Relaxed structures from a DFT study of interstitial Li in GeAsSe (Pnna)

They can include metastable forms and reference structures, such as a clean host or a free molecule. Learned potentials proposed many of the starting structures, and made any amorphous part.

A periodic cell (As16Ge16LiSe16, charge +1), relaxed in r2SCAN+rVV10:
49
Lattice="10.1717 0 0 0 10.1885 0 0 0 11.9088" pbc="T T T"
Li 3.829 10.183 0.395
Se 7.258 1.556 1.335
Se 0.397 8.588 1.316
Se 2.165 1.604 1.393
Se 5.491 8.545 1.372
As 8.06 5.912 1.541
As 4.713 4.195 1.599
As 9.803 4.192 1.566
As 2.961 5.912 1.557
Ge 1.25 10.154 2.864
Ge 6.386 10.179 2.869
Ge 8.676 2.537 2.987
Ge 4.022 7.575 3.028
Ge 9.138 7.611 2.961
Ge 3.62 2.561 3.068
Ge 1.278 5.077 3.179
Ge 6.388 5.081 3.18
As 9.743 0.862 4.434
As 8.035 9.248 4.437
As 2.927 9.26 4.444
As 4.68 0.839 4.457
Se 0.366 6.68 4.648
Se 2.168 3.498 4.692
Se 7.291 3.494 4.67
Se 5.483 6.676 4.67
Se 4.742 3.543 7.215
Se 2.861 6.668 7.203
Se 9.778 3.509 7.271
Se 7.985 6.691 7.25
As 2.086 0.91 7.432
As 5.551 9.348 7.43
As 7.278 0.933 7.5
As 0.356 9.323 7.482
Ge 3.793 5.108 8.71
Ge 8.879 5.109 8.752
Ge 3.806 0.018 8.939
Ge 1.033 2.565 8.933
Ge 6.157 2.614 8.888
Ge 1.447 7.622 8.859
Ge 6.574 7.663 8.907
Ge 8.894 0.017 9.13
As 2.126 4.262 10.343
As 0.379 5.99 10.341
As 5.445 5.997 10.314
As 7.192 4.272 10.373
Se 3.017 8.545 10.443
Se 4.569 1.692 10.454
Se 9.82 1.597 10.616
Se 7.952 8.623 10.598

A periodic cell (As16Ge16LiSe16, charge -1), relaxed in r2SCAN+rVV10:
49
Lattice="10.1717 0 0 0 10.1885 0 0 0 11.9088" pbc="T T T"
Li 3.772 10.176 0.406
Se 7.064 1.577 1.302
As 9.691 4.303 1.258
As 7.96 6.021 1.434
Se 5.452 8.572 1.407
Se 0.353 8.675 1.384
Se 2.085 1.536 1.476
As 3.018 5.898 1.499
As 4.706 4.105 1.581
Ge 8.845 2.42 2.815
Ge 6.353 0.021 2.906
Ge 1.177 5.059 2.939
Ge 9.062 7.624 2.938
Ge 4.02 7.534 3.042
Ge 3.565 2.533 3.09
Ge 6.433 5.012 3.107
Ge 1.188 10.133 3.062
As 4.637 0.831 4.505
Se 0.316 6.589 4.537
As 2.942 9.184 4.517
As 7.953 9.187 4.477
Se 2.03 3.545 4.584
Se 7.444 3.477 4.551
Se 5.467 6.548 4.641
As 9.672 0.747 4.696
As 0.439 9.445 7.192
Se 4.764 3.66 7.253
Se 8.117 6.634 7.347
Se 2.703 6.689 7.326
As 2.18 0.989 7.37
As 7.276 1.013 7.439
Se 9.812 3.576 7.393
As 5.597 9.364 7.396
Ge 3.747 5.175 8.775
Ge 3.835 0.008 8.908
Ge 8.981 0.021 8.921
Ge 6.17 2.66 8.887
Ge 6.632 7.688 8.882
Ge 1.113 2.546 8.953
Ge 8.979 5.127 8.989
Ge 1.27 7.746 9.036
As 5.449 6.088 10.329
Se 4.616 1.667 10.436
As 2.221 4.155 10.444
As 7.137 4.301 10.442
Se 3.172 8.553 10.473
Se 8.057 8.678 10.502
Se 9.889 1.483 10.553
As 0.486 5.878 10.642

A periodic cell (As16Ge16LiSe16, charge -3), relaxed in r2SCAN+rVV10 with forces of up to 0.11 eV/Å left:
49
Lattice="10.1717 0 0 0 10.1885 0 0 0 11.9088" pbc="T T T"
Se 6.875 1.745 1.172
As 4.562 4.371 1.18
As 8.054 6.034 1.33
As 2.884 6.187 1.321
Se 0.216 8.797 1.347
Se 5.404 8.768 1.29
As 9.766 4.287 1.36
Se 1.886 1.687 1.687
Ge 8.657 2.376 2.704
Ge 6.325 5.072 2.793
Ge 6.228 0.158 2.882
Ge 1.28 5.25 2.926
Ge 4.047 7.67 2.873
Ge 8.969 7.681 2.89
Ge 3.797 2.6 2.961
Ge 1.171 10.073 3.127
Li 0.72 2.546 3.838
Se 7.226 3.525 4.348
Se 5.489 6.592 4.417
As 7.837 9.23 4.431
Se 0.265 6.708 4.501
As 2.983 9.144 4.496
Se 2.483 4.004 4.59
As 4.586 0.791 4.68
As 9.685 0.547 4.912
As 5.605 9.327 7.246
Se 4.857 3.646 7.334
Se 9.863 3.562 7.323
As 0.456 9.262 7.259
As 2.169 0.853 7.387
As 7.277 0.933 7.434
Se 2.961 6.625 7.439
Se 8.043 6.609 7.377
Ge 1.127 2.495 8.89
Ge 6.185 2.515 8.947
Ge 8.95 5.074 8.922
Ge 3.884 10.077 8.902
Ge 8.967 10.121 8.934
Ge 3.888 5.078 8.964
Ge 6.499 7.634 8.989
Ge 1.439 7.654 9.055
As 2.188 4.074 10.441
Se 4.662 1.515 10.464
Se 9.891 1.475 10.5
As 7.286 4.081 10.478
As 0.493 5.853 10.53
Se 8.149 8.591 10.534
As 5.573 5.85 10.622
Se 3.108 8.567 10.58

A periodic cell (As16Ge16LiSe16, charge -2, atomic moments summing to 0.6 μB), relaxed in r2SCAN+rVV10:
49
Lattice="10.1717 0 0 0 10.1885 0 0 0 11.9088" pbc="T T T"
Li 3.725 10.17 0.4
As 9.69 4.311 1.248
Se 7.014 1.607 1.316
Se 2.051 1.549 1.432
As 4.643 4.239 1.416
As 7.972 6.05 1.407
Se 5.443 8.633 1.434
Se 0.323 8.704 1.384
As 2.953 6.02 1.455
Ge 8.813 2.447 2.805
Ge 1.184 5.088 2.913
Ge 9.043 7.646 2.939
Ge 6.318 0.07 2.974
Ge 3.646 2.544 2.996
Ge 6.37 5.039 2.999
Ge 3.994 7.584 3.036
Ge 1.189 10.17 3.05
Se 7.372 3.523 4.491
Se 2.077 3.568 4.509
Se 0.281 6.579 4.529
As 2.918 9.204 4.531
As 7.956 9.213 4.49
As 4.602 0.823 4.614
Se 5.44 6.54 4.595
As 9.668 0.783 4.689
As 0.442 9.416 7.19
Se 4.806 3.675 7.295
As 5.63 9.354 7.314
As 2.181 0.96 7.359
As 7.294 0.986 7.429
Se 9.842 3.583 7.396
Se 8.077 6.605 7.416
Se 2.784 6.657 7.387
Ge 1.127 2.518 8.946
Ge 6.197 2.611 8.901
Ge 3.81 5.149 8.875
Ge 3.864 10.145 8.855
Ge 8.981 10.172 8.928
Ge 8.978 5.097 9.016
Ge 1.299 7.725 9.045
Ge 6.575 7.676 8.975
Se 4.619 1.611 10.412
Se 9.908 1.458 10.549
As 2.218 4.115 10.46
As 7.199 4.193 10.489
As 5.507 5.975 10.485
Se 3.212 8.522 10.473
Se 8.113 8.654 10.547
As 0.502 5.863 10.648

A periodic cell (As16Ge16LiSe16, atomic moments summing to 0.6 μB), relaxed in r2SCAN+rVV10:
49
Lattice="10.1717 0 0 0 10.1885 0 0 0 11.9088" pbc="T T T"
Li 3.756 10.154 0.393
Se 7.175 1.566 1.335
Se 0.382 8.614 1.334
Se 2.12 1.578 1.421
As 9.752 4.241 1.413
Se 5.458 8.565 1.373
As 2.998 5.899 1.532
As 8.01 5.948 1.48
As 4.709 4.141 1.586
Ge 8.739 2.505 2.926
Ge 9.09 7.617 2.936
Ge 1.216 10.14 2.938
Ge 6.362 10.184 2.89
Ge 4.02 7.562 3.031
Ge 3.582 2.545 3.079
Ge 1.222 5.074 3.058
Ge 6.397 5.053 3.141
As 4.642 0.824 4.477
As 9.704 0.817 4.525
As 2.91 9.216 4.477
As 8.002 9.224 4.454
Se 2.088 3.524 4.636
Se 7.354 3.508 4.625
Se 0.332 6.643 4.587
Se 5.477 6.63 4.653
Se 4.753 3.587 7.237
Se 2.781 6.657 7.247
Se 9.8 3.535 7.345
Se 8.062 6.662 7.305
As 2.127 0.948 7.401
As 0.398 9.377 7.364
As 5.593 9.367 7.41
As 7.301 0.98 7.483
Ge 3.779 5.139 8.74
Ge 3.833 0.026 8.913
Ge 6.168 2.638 8.897
Ge 8.929 5.111 8.88
Ge 1.37 7.663 8.925
Ge 6.614 7.683 8.895
Ge 1.088 2.558 8.956
Ge 8.948 0.026 9.053
As 5.447 6.05 10.318
As 2.185 4.218 10.406
As 7.159 4.294 10.418
Se 3.1 8.545 10.43
Se 4.606 1.674 10.459
As 0.434 5.927 10.492
Se 9.865 1.554 10.606
Se 8.011 8.648 10.563

A periodic cell (As16Ge16LiSe16, charge -3), relaxed in r2SCAN+rVV10:
49
Lattice="10.1717 0 0 0 10.1885 0 0 0 11.9088" pbc="T T T"
Li 3.687 0.027 0.398
As 4.604 4.333 1.282
As 9.681 4.311 1.263
Se 2.012 1.597 1.419
Se 7.004 1.595 1.379
As 2.899 6.092 1.418
As 7.991 6.088 1.388
Se 0.303 8.747 1.381
Se 5.41 8.682 1.458
Ge 8.784 2.483 2.844
Ge 1.208 5.079 2.902
Ge 6.322 5.081 2.904
Ge 9.061 7.654 2.936
Ge 1.185 0.031 3.046
Ge 3.76 2.535 2.955
Ge 3.947 7.61 3.023
Ge 6.276 0.077 3.066
Se 2.133 3.575 4.473
Se 7.284 3.578 4.453
Se 5.407 6.545 4.547
Se 0.29 6.571 4.512
As 2.878 9.203 4.538
As 7.987 9.212 4.494
As 9.663 0.809 4.708
As 4.578 0.768 4.774
As 0.443 9.395 7.173
As 5.636 9.374 7.168
Se 4.814 3.668 7.339
As 2.166 0.941 7.379
As 7.307 0.968 7.406
Se 9.858 3.601 7.392
Se 2.87 6.624 7.434
Se 8.041 6.61 7.441
Ge 3.909 10.111 8.801
Ge 1.119 2.519 8.941
Ge 6.233 2.578 8.893
Ge 8.974 10.138 8.92
Ge 3.857 5.117 8.971
Ge 8.958 5.1 9.005
Ge 1.337 7.709 9.032
Ge 6.473 7.672 9.018
Se 4.68 1.549 10.393
Se 9.894 1.455 10.529
As 2.196 4.089 10.479
As 7.265 4.096 10.504
Se 3.242 8.521 10.474
Se 8.161 8.606 10.543
As 0.499 5.857 10.621
As 5.562 5.865 10.622

A periodic cell (As16Ge16LiSe16, charge +1), relaxed in HSE06:
49
Lattice="10.1717 0 0 0 10.1885 0 0 0 11.9088" pbc="T T T"
Li 3.828 10.185 0.39
Se 7.244 1.559 1.35
Se 0.406 8.579 1.317
Se 2.154 1.597 1.403
Se 5.491 8.545 1.37
As 4.713 4.176 1.616
As 9.8 4.178 1.589
As 2.981 5.9 1.581
As 8.073 5.9 1.559
Ge 1.252 10.141 2.86
Ge 6.381 10.172 2.864
Ge 8.665 2.522 2.992
Ge 4.036 7.578 3.022
Ge 9.157 7.605 2.954
Ge 3.611 2.542 3.067
Ge 1.283 5.072 3.178
Ge 6.391 5.075 3.176
As 4.683 0.827 4.447
As 9.747 0.847 4.419
As 8.044 9.248 4.408
As 2.937 9.264 4.424
Se 0.386 6.687 4.632
Se 5.499 6.683 4.648
Se 2.16 3.482 4.673
Se 7.275 3.48 4.654
Se 4.725 3.524 7.244
Se 2.871 6.689 7.227
Se 9.759 3.5 7.291
Se 8.001 6.707 7.27
As 5.545 9.358 7.438
As 2.079 0.917 7.45
As 7.267 0.931 7.518
As 0.359 9.339 7.498
Ge 3.79 5.112 8.711
Ge 8.872 5.111 8.757
Ge 3.807 0.033 8.941
Ge 1.02 2.569 8.938
Ge 6.146 2.61 8.902
Ge 1.452 7.636 8.864
Ge 6.582 7.679 8.902
Ge 8.895 0.029 9.13
As 2.113 4.275 10.323
As 0.377 5.998 10.326
As 5.443 6.015 10.294
As 7.174 4.29 10.358
Se 3.035 8.549 10.425
Se 4.557 1.698 10.456
Se 9.81 1.61 10.61
Se 7.97 8.62 10.579

A periodic cell (As16Ge16LiSe16, net moment 1 μB), relaxed in HSE06:
49
Lattice="10.1717 0 0 0 10.1885 0 0 0 11.9088" pbc="T T T"
Li 3.755 10.158 0.388
Se 7.171 1.565 1.347
Se 0.392 8.607 1.342
Se 2.11 1.572 1.436
As 9.758 4.242 1.431
Se 5.456 8.563 1.377
As 3.005 5.893 1.548
As 8.021 5.944 1.493
As 4.704 4.138 1.605
Ge 8.741 2.493 2.925
Ge 9.112 7.607 2.934
Ge 1.214 10.133 2.941
Ge 6.36 10.181 2.882
Ge 4.024 7.565 3.025
Ge 3.579 2.531 3.075
Ge 1.233 5.07 3.062
Ge 6.404 5.051 3.136
As 8.008 9.218 4.428
As 4.651 0.821 4.466
As 9.703 0.799 4.526
As 2.926 9.23 4.457
Se 2.086 3.506 4.62
Se 7.341 3.487 4.602
Se 0.352 6.644 4.577
Se 5.493 6.643 4.625
Se 4.732 3.565 7.269
Se 2.795 6.68 7.279
Se 8.074 6.681 7.322
As 2.123 0.954 7.426
Se 9.781 3.532 7.359
As 0.403 9.395 7.366
As 5.585 9.371 7.416
As 7.286 0.971 7.492
Ge 3.774 5.138 8.747
Ge 3.835 0.031 8.921
Ge 6.16 2.629 8.906
Ge 8.919 5.115 8.879
Ge 1.367 7.676 8.934
Ge 6.619 7.696 8.892
Ge 8.949 0.033 9.043
Ge 1.069 2.565 8.959
As 5.451 6.058 10.299
As 2.167 4.228 10.391
As 7.147 4.3 10.401
Se 3.11 8.548 10.421
Se 4.599 1.676 10.459
As 0.424 5.928 10.483
Se 8.033 8.643 10.54
Se 9.847 1.564 10.592

A periodic cell (As16Ge16LiSe16, charge -1), relaxed in HSE06:
49
Lattice="10.1717 0 0 0 10.1885 0 0 0 11.9088" pbc="T T T"
Li 3.768 10.171 0.399
Se 7.07 1.584 1.322
As 9.702 4.305 1.273
Se 5.454 8.575 1.419
Se 0.369 8.663 1.403
Se 2.078 1.526 1.496
As 3.028 5.894 1.523
As 7.97 6.007 1.451
As 4.699 4.103 1.595
Ge 8.861 2.415 2.819
Ge 6.363 0.022 2.902
Ge 1.185 5.057 2.944
Ge 9.075 7.612 2.938
Ge 4.033 7.539 3.043
Ge 3.562 2.522 3.087
Ge 6.433 5.007 3.103
Ge 1.185 10.127 3.072
As 4.647 0.826 4.49
Se 7.428 3.454 4.521
Se 0.333 6.593 4.527
As 2.958 9.198 4.499
As 7.965 9.183 4.462
Se 2.024 3.527 4.566
Se 5.49 6.564 4.618
As 9.676 0.733 4.714
As 0.438 9.46 7.172
Se 4.734 3.636 7.279
As 2.168 0.995 7.388
Se 9.798 3.574 7.405
Se 2.716 6.716 7.369
Se 8.13 6.654 7.365
As 5.585 9.367 7.402
As 7.254 1.003 7.452
Ge 3.747 5.176 8.783
Ge 3.826 0.005 8.91
Ge 8.984 0.032 8.902
Ge 6.151 2.653 8.892
Ge 6.638 7.699 8.878
Ge 1.104 2.56 8.955
Ge 8.968 5.128 8.987
Ge 1.25 7.76 9.04
As 5.456 6.093 10.314
Se 4.605 1.659 10.428
As 2.209 4.173 10.432
As 7.126 4.303 10.421
Se 9.87 1.499 10.529
Se 3.173 8.551 10.46
Se 8.087 8.675 10.467
As 0.474 5.877 10.628

A periodic cell (As16Ge16LiSe16, charge -2, net moment 1 μB), relaxed in HSE06:
49
Lattice="10.1717 0 0 0 10.1885 0 0 0 11.9088" pbc="T T T"
Li 3.718 10.171 0.389
Se 7.014 1.612 1.349
As 9.694 4.308 1.268
As 4.644 4.242 1.422
As 7.986 6.043 1.417
Se 5.435 8.639 1.448
Se 0.336 8.697 1.401
Se 2.049 1.539 1.465
As 2.962 6.01 1.469
Ge 8.822 2.439 2.819
Ge 1.196 5.077 2.917
Ge 9.059 7.636 2.938
Ge 6.315 0.068 2.979
Ge 3.662 2.53 3
Ge 6.377 5.036 2.988
Ge 3.998 7.58 3.035
Ge 1.185 10.162 3.066
Se 2.082 3.547 4.49
Se 7.352 3.505 4.467
Se 0.304 6.583 4.512
As 2.925 9.201 4.522
As 7.961 9.204 4.475
As 4.603 0.803 4.618
Se 5.461 6.549 4.566
As 9.666 0.763 4.711
As 0.446 9.438 7.166
Se 4.776 3.655 7.324
As 5.624 9.364 7.313
As 2.175 0.972 7.377
As 7.28 0.986 7.434
Se 9.825 3.583 7.414
Se 8.089 6.628 7.431
Se 2.793 6.678 7.423
Ge 1.118 2.534 8.949
Ge 6.187 2.611 8.904
Ge 3.802 5.149 8.884
Ge 3.862 10.148 8.853
Ge 8.987 10.183 8.904
Ge 8.967 5.105 9.016
Ge 1.286 7.741 9.046
Ge 6.57 7.685 8.961
Se 4.617 1.606 10.401
Se 9.892 1.47 10.524
As 2.203 4.13 10.456
As 7.189 4.2 10.475
As 5.509 5.978 10.47
Se 3.22 8.524 10.454
Se 8.135 8.647 10.497
As 0.492 5.864 10.636

A periodic cell (As16Ge16LiSe16, charge -3), relaxed in HSE06:
49
Lattice="10.1717 0 0 0 10.1885 0 0 0 11.9088" pbc="T T T"
Se 6.86 1.725 1.211
As 4.576 4.369 1.164
As 8.054 6.05 1.347
As 2.913 6.171 1.317
Se 5.41 8.781 1.32
As 9.751 4.301 1.355
Se 0.248 8.804 1.387
Se 1.883 1.677 1.72
Ge 8.661 2.382 2.69
Ge 6.323 5.06 2.781
Ge 6.222 0.158 2.911
Ge 1.29 5.245 2.899
Ge 4.047 7.664 2.876
Ge 8.993 7.687 2.9
Ge 3.826 2.585 2.952
Ge 1.178 10.077 3.156
Li 0.707 2.538 3.826
Se 7.224 3.514 4.318
Se 5.482 6.572 4.398
As 7.844 9.228 4.419
Se 2.473 3.98 4.539
Se 0.296 6.705 4.475
As 2.976 9.117 4.507
As 4.575 0.761 4.7
As 9.69 0.539 4.919
As 5.607 9.345 7.235
Se 9.836 3.568 7.345
As 0.469 9.267 7.252
As 2.174 0.859 7.391
As 7.278 0.944 7.432
Se 4.832 3.657 7.359
Se 8.028 6.624 7.394
Se 2.954 6.644 7.463
Ge 1.105 2.493 8.889
Ge 6.176 2.523 8.944
Ge 8.941 5.097 8.927
Ge 3.889 10.071 8.891
Ge 8.96 10.101 8.913
Ge 3.875 5.097 8.979
Ge 6.482 7.649 8.996
Ge 1.452 7.684 9.073
Se 4.659 1.507 10.44
As 2.164 4.086 10.429
Se 9.873 1.448 10.471
As 7.277 4.101 10.465
As 0.492 5.871 10.521
Se 8.171 8.571 10.514
As 5.566 5.853 10.628
Se 3.157 8.559 10.569

A periodic cell (As16Ge16LiSe16, charge -3), relaxed in HSE06:
49
Lattice="10.1717 0 0 0 10.1885 0 0 0 11.9088" pbc="T T T"
Li 3.676 0.015 0.377
As 4.606 4.341 1.259
As 9.687 4.298 1.27
Se 2.018 1.577 1.431
Se 6.977 1.601 1.398
As 2.909 6.09 1.424
As 8.014 6.074 1.396
Se 0.316 8.759 1.417
Se 5.406 8.714 1.485
Ge 8.787 2.459 2.839
Ge 3.786 2.52 2.931
Ge 1.221 5.066 2.893
Ge 6.329 5.064 2.882
Ge 9.074 7.649 2.945
Ge 3.959 7.611 3.025
Ge 1.196 0.039 3.065
Ge 6.273 0.095 3.084
Se 2.148 3.554 4.438
Se 7.287 3.568 4.428
Se 5.429 6.536 4.518
Se 0.31 6.559 4.496
As 2.875 9.185 4.543
As 7.978 9.2 4.494
As 9.661 0.783 4.728
As 4.568 0.751 4.787
As 0.456 9.409 7.149
As 5.637 9.39 7.155
As 2.164 0.961 7.373
As 7.308 0.98 7.415
Se 9.846 3.616 7.41
Se 4.79 3.684 7.367
Se 8.038 6.624 7.46
Se 2.854 6.651 7.484
Ge 3.9 10.109 8.779
Ge 1.107 2.522 8.941
Ge 6.215 2.588 8.897
Ge 8.98 10.116 8.894
Ge 3.84 5.132 8.993
Ge 8.947 5.114 9.016
Ge 6.471 7.693 9.021
Ge 1.315 7.736 9.066
Se 4.66 1.535 10.367
Se 3.27 8.523 10.444
Se 9.883 1.43 10.495
As 2.182 4.09 10.486
As 7.253 4.112 10.502
Se 8.188 8.597 10.523
As 0.491 5.85 10.635
As 5.56 5.876 10.618

A periodic cell (As16Ge16LiSe16, charge +1), relaxed in DD-RSH-CAM:
49
Lattice="10.1717 0 0 0 10.1885 0 0 0 11.9088" pbc="T T T"
Li 3.828 10.185 0.389
Se 7.242 1.559 1.349
Se 0.409 8.579 1.315
Se 2.155 1.596 1.401
Se 5.491 8.546 1.369
As 4.713 4.175 1.61
As 9.801 4.177 1.582
As 2.98 5.901 1.573
As 8.072 5.901 1.55
Ge 1.252 10.142 2.861
Ge 6.382 10.172 2.865
Ge 8.664 2.521 2.993
Ge 4.038 7.577 3.022
Ge 9.159 7.604 2.953
Ge 3.609 2.543 3.067
Ge 1.283 5.071 3.177
Ge 6.392 5.074 3.175
As 9.748 0.847 4.428
As 8.044 9.245 4.416
As 2.935 9.26 4.432
As 4.681 0.827 4.453
Se 0.386 6.686 4.633
Se 5.501 6.682 4.649
Se 2.16 3.483 4.676
Se 7.277 3.481 4.656
Se 4.724 3.525 7.242
Se 2.871 6.688 7.224
Se 9.758 3.501 7.289
Se 7.998 6.705 7.266
As 2.078 0.919 7.443
As 5.548 9.359 7.432
As 7.269 0.935 7.511
As 0.357 9.338 7.488
Ge 3.789 5.112 8.712
Ge 8.872 5.112 8.757
Ge 3.806 0.033 8.938
Ge 1.018 2.57 8.939
Ge 6.145 2.612 8.903
Ge 1.453 7.637 8.863
Ge 6.584 7.678 8.902
Ge 8.896 0.028 9.129
As 2.114 4.274 10.333
As 0.377 6.001 10.332
As 5.442 6.015 10.302
As 7.175 4.288 10.366
Se 3.037 8.549 10.426
Se 4.556 1.697 10.458
Se 9.808 1.61 10.612
Se 7.971 8.62 10.581

A periodic cell (As16Ge16LiSe16, net moment 1 μB), relaxed in DD-RSH-CAM:
49
Lattice="10.1717 0 0 0 10.1885 0 0 0 11.9088" pbc="T T T"
Li 3.754 10.157 0.387
Se 7.17 1.566 1.347
Se 0.394 8.606 1.34
Se 2.11 1.572 1.434
As 9.757 4.237 1.428
Se 5.456 8.566 1.375
As 3.005 5.894 1.539
As 8.022 5.943 1.486
As 4.705 4.136 1.598
Ge 8.738 2.493 2.927
Ge 9.114 7.606 2.934
Ge 1.214 10.133 2.94
Ge 6.359 10.182 2.884
Ge 4.026 7.564 3.025
Ge 3.578 2.531 3.076
Ge 1.234 5.069 3.061
Ge 6.404 5.05 3.135
As 8.007 9.216 4.433
As 4.65 0.821 4.475
As 9.702 0.801 4.53
As 2.925 9.228 4.464
Se 2.087 3.506 4.623
Se 7.341 3.488 4.605
Se 0.353 6.643 4.579
Se 5.495 6.642 4.626
Se 4.731 3.566 7.267
Se 2.795 6.679 7.277
Se 8.072 6.68 7.319
As 2.123 0.956 7.421
Se 9.78 3.534 7.357
As 0.403 9.392 7.362
As 5.586 9.371 7.407
As 7.288 0.974 7.486
Ge 3.774 5.139 8.748
Ge 3.836 0.03 8.918
Ge 6.158 2.629 8.906
Ge 8.918 5.116 8.88
Ge 1.371 7.677 8.932
Ge 6.621 7.696 8.892
Ge 8.948 0.033 9.044
Ge 1.068 2.566 8.96
As 5.451 6.059 10.306
As 2.166 4.229 10.397
As 7.147 4.299 10.41
Se 3.113 8.548 10.42
Se 4.595 1.676 10.459
As 0.424 5.935 10.486
Se 8.037 8.64 10.541
Se 9.845 1.565 10.595

A periodic cell (As16Ge16LiSe16, charge -1), relaxed in DD-RSH-CAM:
49
Lattice="10.1717 0 0 0 10.1885 0 0 0 11.9088" pbc="T T T"
Li 3.767 10.17 0.398
Se 7.065 1.587 1.32
As 9.701 4.299 1.271
As 7.971 6.007 1.445
Se 5.455 8.577 1.417
Se 0.371 8.663 1.401
Se 2.077 1.526 1.493
As 3.029 5.894 1.516
As 4.699 4.101 1.588
Ge 8.857 2.413 2.818
Ge 6.362 0.024 2.903
Ge 1.186 5.056 2.944
Ge 9.078 7.612 2.937
Ge 4.035 7.538 3.043
Ge 3.56 2.522 3.086
Ge 6.434 5.005 3.102
Ge 1.185 10.129 3.071
As 4.646 0.827 4.498
Se 7.429 3.453 4.523
Se 0.333 6.592 4.529
As 2.957 9.196 4.505
As 7.965 9.183 4.465
Se 2.024 3.527 4.569
Se 5.492 6.562 4.619
As 9.677 0.736 4.717
As 0.437 9.457 7.17
Se 4.732 3.638 7.278
As 2.168 0.995 7.384
As 7.256 1.005 7.447
Se 9.798 3.576 7.403
Se 2.716 6.717 7.367
Se 8.129 6.654 7.362
As 5.586 9.367 7.395
Ge 3.746 5.178 8.784
Ge 3.827 0.004 8.908
Ge 8.984 0.03 8.904
Ge 6.148 2.654 8.892
Ge 6.639 7.699 8.879
Ge 1.102 2.56 8.956
Ge 8.967 5.129 8.986
Ge 1.255 7.763 9.04
As 5.456 6.095 10.32
Se 4.602 1.659 10.429
As 2.208 4.173 10.438
As 7.126 4.302 10.428
Se 9.868 1.498 10.532
Se 3.178 8.549 10.461
Se 8.091 8.671 10.47
As 0.475 5.883 10.63

A periodic cell (As16Ge16LiSe16, charge -2, net moment 1 μB), relaxed in DD-RSH-CAM:
49
Lattice="10.1717 0 0 0 10.1885 0 0 0 11.9088" pbc="T T T"
Li 3.717 10.17 0.388
Se 7.009 1.618 1.346
As 9.693 4.302 1.267
As 4.642 4.236 1.417
As 7.987 6.042 1.411
Se 5.436 8.642 1.446
Se 0.338 8.698 1.4
Se 2.048 1.54 1.461
As 2.962 6.009 1.464
Ge 8.818 2.437 2.818
Ge 1.197 5.076 2.918
Ge 9.062 7.636 2.938
Ge 6.314 0.072 2.978
Ge 3.658 2.529 2.999
Ge 6.378 5.032 2.987
Ge 4.001 7.58 3.035
Ge 1.185 10.164 3.065
Se 2.083 3.546 4.493
Se 7.353 3.503 4.469
Se 0.304 6.582 4.515
As 2.924 9.2 4.526
As 7.961 9.205 4.478
As 4.601 0.807 4.622
Se 5.463 6.546 4.568
As 9.666 0.766 4.714
As 0.446 9.433 7.164
Se 4.774 3.657 7.322
As 5.627 9.362 7.306
As 2.174 0.971 7.374
As 7.282 0.988 7.43
Se 9.826 3.585 7.412
Se 8.086 6.628 7.428
Se 2.793 6.681 7.421
Ge 6.183 2.612 8.904
Ge 3.802 5.153 8.885
Ge 3.864 10.145 8.852
Ge 8.987 10.181 8.907
Ge 1.115 2.534 8.95
Ge 8.966 5.107 9.014
Ge 1.291 7.744 9.048
Ge 6.572 7.686 8.963
Se 4.614 1.605 10.402
Se 9.889 1.47 10.527
As 2.202 4.131 10.461
As 7.189 4.2 10.481
As 5.51 5.982 10.476
Se 3.226 8.52 10.457
Se 8.139 8.643 10.501
As 0.493 5.87 10.637

A periodic cell (As16Ge16LiSe16, charge -3), relaxed in DD-RSH-CAM:
49
Lattice="10.1717 0 0 0 10.1885 0 0 0 11.9088" pbc="T T T"
Se 6.857 1.733 1.205
As 4.574 4.361 1.164
As 8.055 6.045 1.341
As 2.915 6.171 1.312
Se 5.416 8.781 1.319
As 9.753 4.295 1.355
Se 0.248 8.804 1.381
Se 1.877 1.684 1.72
Ge 8.658 2.377 2.69
Ge 6.325 5.054 2.784
Ge 6.222 0.164 2.908
Ge 1.292 5.245 2.9
Ge 4.053 7.664 2.875
Ge 8.995 7.686 2.898
Ge 3.819 2.586 2.952
Ge 1.175 10.08 3.152
Li 0.706 2.54 3.829
Se 7.225 3.507 4.323
Se 5.485 6.569 4.401
As 7.842 9.227 4.422
Se 2.472 3.979 4.543
Se 0.297 6.706 4.477
As 2.976 9.12 4.506
As 4.572 0.77 4.7
As 9.684 0.545 4.921
As 0.468 9.264 7.249
As 5.608 9.339 7.232
Se 9.837 3.571 7.343
As 2.174 0.857 7.388
As 7.278 0.942 7.431
Se 4.831 3.66 7.356
Se 8.028 6.625 7.391
Se 2.952 6.647 7.459
Ge 1.103 2.493 8.889
Ge 6.171 2.524 8.944
Ge 8.941 5.099 8.926
Ge 3.89 10.067 8.893
Ge 8.961 10.098 8.916
Ge 3.874 5.101 8.976
Ge 6.488 7.65 8.996
Ge 1.455 7.686 9.076
Se 4.655 1.508 10.441
As 2.165 4.087 10.434
Se 9.87 1.449 10.474
As 7.275 4.102 10.469
As 0.492 5.874 10.526
Se 8.176 8.565 10.519
As 5.568 5.859 10.627
Se 3.164 8.553 10.573

A periodic cell (As16Ge16LiSe16, charge -3), relaxed in DD-RSH-CAM:
49
Lattice="10.1717 0 0 0 10.1885 0 0 0 11.9088" pbc="T T T"
Li 3.679 0.022 0.382
As 4.607 4.327 1.267
As 9.684 4.3 1.272
Se 2.012 1.588 1.429
Se 6.975 1.611 1.402
As 2.915 6.084 1.421
As 8.007 6.076 1.391
Se 0.319 8.748 1.406
Se 5.41 8.698 1.476
Ge 8.784 2.462 2.839
Ge 3.772 2.522 2.938
Ge 1.222 5.066 2.894
Ge 6.328 5.064 2.889
Ge 9.072 7.652 2.938
Ge 3.96 7.608 3.023
Ge 1.187 0.038 3.056
Ge 6.272 0.086 3.076
Se 2.137 3.549 4.444
Se 7.282 3.558 4.427
Se 5.428 6.538 4.521
Se 0.308 6.564 4.49
As 2.877 9.196 4.535
As 7.985 9.209 4.492
As 9.659 0.799 4.721
As 4.568 0.762 4.779
As 0.456 9.4 7.161
As 5.641 9.381 7.163
As 2.162 0.955 7.373
As 7.308 0.972 7.414
Se 9.846 3.606 7.408
Se 4.795 3.672 7.365
Se 8.045 6.628 7.467
Se 2.869 6.652 7.481
Ge 3.901 10.11 8.786
Ge 1.106 2.519 8.943
Ge 6.217 2.581 8.897
Ge 8.979 10.121 8.907
Ge 3.853 5.129 8.989
Ge 8.956 5.111 9.015
Ge 6.474 7.688 9.023
Ge 1.325 7.732 9.056
Se 4.655 1.546 10.372
Se 9.878 1.444 10.505
As 2.178 4.102 10.476
As 7.25 4.117 10.496
Se 3.267 8.518 10.45
Se 8.188 8.587 10.525
As 0.491 5.868 10.637
As 5.56 5.884 10.626
